Simulation summary

r²SCAN run on BiNbLi₂O₆ [R3] (remark: doubtful) finished: m_h* (harmonic average over directions) = 1.990 m₀
TPSS run on AlGaNSb [Pmm2] finished: Fermi-level density of states = 0.325 states/eV per atom, average v_F = 7.716 10⁵ m/s
rigid-ion Morse (force field) run on NiCoO₂ [R-3m], under biaxial strain of -1.2% in the (11-20) plane finished: cell volume per atom = 9 Å3/atom
rev-vdW-DF2 run on SnCdO₂ [P4/nmm] finished: ρ = 5.424 g/cm3, average nearest-neighbor distance ⟨d_NN⟩ = 2.255 Å, cell length a = 4.140 Å, lattice parameter c = 9.401 Å, average Cd-site bond length (4 nearest neighbors) = 2.201 Å
LDA run on VMoS₄ [P-6m2], +1% (0001) biaxial strain, out-of-plane dimension fixed finished: density of states within about 0.2 eV of the Fermi energy = 0.526 states/eV per atom, largest on-site spin moment = 0.000 μB, spin polarization near the Fermi level = -16.36 %, strain energy = 3.280 meV per atom, mean in-plane normal stress in the tension-positive convention = 2.993 GPa
PBEsol run on NbO [Pm-3m], under biaxial strain of +1% in the (001) plane finished: density of states within about 0.2 eV of the Fermi energy = 0.382 states/eV per atom, strain energy = 4.748 meV per atom, mean in-plane normal stress in the tension-positive convention = 6.032 GPa
HSE06@PBE run on ordered Hf₀.₂₅Zr₀.₇₅O₂ [Amm2], uniaxial [010] strain of +1.5% finished: theoretical E_g (direct) = 6.157 eV
PBEsol run on Al₂Th₃ [P4/mbm], under biaxial strain of -1.5% in the (001) plane finished: minimum optical phonon frequency ω_min at the Γ point (imaginary modes negative) = 41.09 cm^-1
PBEsol run on NiPtFe₂ [P4mm], uniaxial [001] strain of +3% finished: total magnetic moment per atom = 1.6 μB/atom
PBE run on Al₂GaSc₄N₇ [R3m] finished: electron effective mass = 0.42 m₀
PBEsol run on Ni₇Pt₅Fe₄ [P-4m2] finished: total magnetic moment per atom = 1.2 μB/atom
PBEsol run on CdSnSeTe [R3m] finished: ρ = 6.827 g/cm3, average nearest-neighbor distance ⟨d_NN⟩ = 2.927 Å, cell length a = 4.250 Å, lattice parameter c = 20.41 Å, average Cd-site bond length (6 nearest neighbors) = 2.934 Å
revPBE+D3 run on Sn₅MgO₆ [P4mm], under biaxial strain of +1.2% in the (001) plane finished: theoretical energy gap = 0.6 eV
PBE run on WHf₃O₈ [Cmmm], under biaxial strain of -1% in the (001) plane finished: cell volume per atom = 12 Å3/atom
PBEsol run on WHfO₄ [Cmmm], at the lattice parameters of HfZrO₄ finished: density of states within about 0.2 eV of the Fermi energy = 0.877 states/eV per atom
PBE run on CuPb₂Tl₂O₆ [I4/mmm] finished: ρ = 9.547 g/cm3, average nearest-neighbor distance ⟨d_NN⟩ = 2.117 Å, cell length a = 3.831 Å, lattice parameter c = 23.29 Å, average Pb-site bond length (13 nearest neighbors) = 2.920 Å
PET-OMAD-S (machine-learned potential) run on MoZrC₂ [P4/mmm], under biaxial strain of +0.75% in the (001) plane finished: strain energy = 2.353 meV per atom, mean in-plane normal stress in the tension-positive convention = 4.377 GPa
r²SCAN run on HfVN2 [P-6m2], +1.2% biaxial strain in the (0001) plane finished: density of states within about 0.2 eV of the Fermi energy = 0.508 states/eV per atom, average v_F = 3.125 10⁵ m/s, strain energy = 5.109 meV per atom, mean in-plane normal stress in the tension-positive convention = 6.937 GPa
GFN1-xTB (tight binding) run on GeSi5 [C2/m], -1% uniaxial strain along [001] finished: strain energy = 1.050 meV per atom, σ (uniaxial, tension positive) = -1.512 GPa
PET-OMat-S (machine-learned potential) run on Ni₃FeAgLiO₈ [R3m] finished: cell volume per atom = 11 Å3/atom
vdW-DF-cx run on hexagonal BN, uniaxial [1-100] strain of -1% (remark: without LO-TO splitting) finished: maximum zone-center phonon frequency (no LO-TO splitting) = 1416 cm^-1; vs experiment: unstrained BN (hexagonal, AA' stacking, P63/mmc): highest zone-centre phonon = 1366 cm⁻¹ (Raman spectroscopy)
PBE+D3(BJ) run on α-Hg₃S₂Cl₂, under 1 GPa finished: minimum optical phonon frequency ω_min at the Γ point (imaginary modes negative) = 33.92 cm^-1
r²SCAN run on rock-salt TiC [Fm-3m] finished: Fermi-level density of states = 0.133 states/eV per atom
PET-MAD-S 1.6 (machine-learned potential) run on TiSi2-type Al₂Ru finished: cell volume per atom = 14 Å3/atom
MS2 run on YLaH₆O₆ [P-6], under biaxial strain of +1.2% in the (0001) plane finished: cell volume per atom = 9 Å3/atom
SevenNet-l3i5 (machine-learned potential) run on Al4P2AsSb [Pmm2], +1% uniaxial strain along [010] finished: strain energy = 0.625 meV per atom, σ (uniaxial, tension positive) = 0.849 GPa
HSE06@PBE run on NaSi₂N₃ [Cmc2₁], [100], [001] shear strain component = +1.12% finished: theoretical energy gap = 5.7 eV
PBE run on alpha-FeBiO₃ (remark: not the ground state) finished: cell volume per atom = 12 Å3/atom; vs experiment: volume = 12.36 Å³/atom (296 K, diffraction)
LDA run on tetragonal HfO₂, under 12 GPa finished: cell volume per atom = 10 Å3/atom; vs experiment: HfO2 (P21/c) at ambient pressure: volume = 11.53 Å³/atom (diffraction)
LDA run on Ba₂GeTe₃ [P-3m1] finished: theoretical energy gap = 0.6 eV
WC run on VHf₃O₈ [C2/m] (remark: doubtful) finished: density of states within about 0.4 eV of the Fermi energy = 0.266 states/eV per atom, spin polarization near the Fermi level = 99.51 %
rev-vdW-DF2 run on WCu₂S₂Se₂ [P2], uniaxial [010] strain of +1.5% finished: cell length a = 5.334 Å, lattice constant b = 5.530 Å, lattice parameter c = 5.446 Å, ρ = 5.511 g/cm3, average nearest-neighbor distance ⟨d_NN⟩ = 2.303 Å, shortest Cu–X distance (X in the first shell) = 2.298 Å